Crystal & Symmetry & Theory & Remark & Result & experiment \\
\hline
monoclinic bismuth manganese trioxide & C2/c & vdW-DF2 & - & spin moment at the Mn site 3.29 μ_B & BiMnO3 (monoclinic perovskite, C2): ordered moment 3.2 μB (for Mn, 20 K, neutron powder diffraction) \\
wolframite indium orthoniobate & - & revTPSS & - & elastic modulus C$_{33}$ 270 GPa; elastic modulus C$_{44}$ 62.8 GPa; elastic modulus C$_{66}$ 58.5 GPa & - \\
barium zinc diphosphate & P$\bar{1}$ & PBE0 & - & average volume per atom 13 A^3/atom & volume 13.01 Å³/atom (diffraction) \\
zinc-blende ZnSe & F-43m & r2SCAN+D3 & - & average volume per atom 22 A^3/atom & volume 22.55 Å³/atom (diffraction) \\
Cu$_{12}$Sb$_4$S$_{13}$ tetrahedrite & - & OFR2 & - & unit cell dimension a 10.228 Å & a = 10.327 Å (tetrahedrite, 298 K, X-ray diffraction) \\
orthorhombic tungsten telluride & - & revPBE+D3 & - & spin moment at the W site 0.00 μ_B & - \\
rock-salt NbC & Fm-3m & PET-OMAD, harmonic, on a structure that the potential relaxed and DFT didn't & without LO-TO splitting & highest phonon wavenumber at q = 0 (without LO–TO splitting) 519 cm⁻¹ & zone-centre TO phonon 17 THz (zone-centre optical mode, TO and LO not distinguished) \\
RhSn$_2$ & I4/mcm & r2SCAN, corrected for spin-orbit coupling & - & formation enthalpy -0.3 eV/atom & - \\